DFT results

r2SCAN meta-GGA run on Zr3N2O3 (space group Cmc21, #36), (001) in-plane biaxial strain of -2.25% finished: volume = 14.0 Å³/atom
vdW-DF-cx run on TaBiPb2O6 (space group R-3, #148) finished: mean electron effective mass = 0.73 m_e
SCAN run on MoAl6O12 (space group R-3, #148) (remark: doubtful) finished: hole mass (harmonic mean over directions) = 1.018 m_e
DFT (PBE) run on wurtzite AlSb finished: bulk modulus = 50 GPa; vs observed: AlSb (F-43m): bulk modulus = 58.2 GPa
DFT (PBEsol) run on NiAs-type BiNi finished: lattice constant a = 4.105 Å, lattice constant c = 5.169 Å, density = 11.78 g/cm³, mean distance to the nearest neighbour = 2.642 Å, shortest distance from Ni to its first shell of neighbours = 2.585 Å, longest distance from Ni to its first shell of neighbours = 2.700 Å; vs observed: a = 4.07, c = 5.34 Å (NiAs type, 55 at% Ni)
r2SCAN meta-GGA run on NaLaHf2O6 (space group I-42m), -1% biaxial strain in the (110) plane finished: hole mass (harmonic mean over directions) = 1.180 m_e, mean in-plane stress, positive in tension = -4.154 GPa
DFT (PBE) run on TaRu2Co (space group P4/mmm) finished: density = 13.18 g/cm³, mean distance to the nearest neighbour = 2.700 Å, lattice constant a = 3.818 Å, lattice constant c = 3.820 Å, mean distance from the Ta site to its 12 nearest neighbours = 2.700 Å
r2SCAN meta-GGA run on AlGaO3 (space group R3c, #161) finished: mean electron effective mass = 0.36 m_e